- A15 V₃Sb: LDA average volume per atom 14.1 Å³/atom; vs expt.: volume 14.71 Å³/atom (diffraction)
- NO3 (Cmme): r2SCAN+D4 magnetization M 0.00 Bohr magnetons per atom
- Cs₃Zr₂I₉ (#194): r2SCAN+rVV10 formation energy from the elements -1.43 eV per atom
- Ni₃SnC (#221): r²SCAN Ni d-band centre (occupied states only) -2.60 eV
- Bi₃Mn₄O₁₂(NO₃) (#149): r2SCAN+U+rVV10 average volume per atom 12.1 Å³/atom
- Si5P4 (I-4): r²SCAN theoretical E_g 1.04 eV
- LaRhPtGeSi (#129): r2SCAN, harmonic minimum optical phonon frequency at q = 0 (r2SCAN, imaginary given as negative) 73 cm^-1, r2SCAN maximum zone-center phonon frequency without the nonanalytic correction 378 cm^-1, softest cell-doubling zone-boundary phonon in r2SCAN (imaginary frequencies given as negative) 40 cm^-1, r2SCAN imaginary soft-mode frequency (most negative value, 0 if none) 0 cm^-1, upper limit of the r2SCAN phonon spectrum 378 cm^-1, mode-averaged phonon frequency ω_avg from the r2SCAN meta-GGA 167 cm^-1
- K₂Au₃ (#71): r²SCAN average volume per atom 27.0 Å³/atom; vs expt.: volume 27.04 Å³/atom (diffraction)
- LiMnF₃ (#161): r2SCAN+U largest site-resolved magnetic moment 4.23 Bohr magnetons, saturation magnetization 0.00 T, FM stabilisation energy against the most favourable competing order -14.8 meV per magnetic atom
- Ti2O3 (C2/c): r2SCAN+U average volume per atom 10.7 Å³/atom; vs expt.: Ti2O3 (R-3c): volume 10.53 Å³/atom (diffraction)
- NiPdF₄ (#109): r2SCAN+U maximum altermagnetic spin splitting 0.31 eV, average altermagnetic spin splitting 0.044 eV, altermagnetic (AM) stabilisation energy ΔE = min(E_non-AM) − min(E_AM) 11.3 meV per magnetic atom
- TaW2Mo3P2 (C2), no spin: r²SCAN theoretical E_g 0.00 eV
- Dy₃HgC (#221): GGA-PBE average volume per atom 23.5 Å³/atom
- Ba₂SbI (#225): HSE06 theoretical direct band gap 1.50 eV
- LiYCdAs2 (P3m1): HSE06 magnetization M 0.00 Bohr magnetons per atom
- LiZnGe (#187): GGA-PBE crystal density 4.83 g cm⁻³, decomposition energy (negative if stable) -10 meV per atom, cohesive energy (E_coh) 2.40 eV per atom, DOS at the Fermi level 0.17 per eV per atom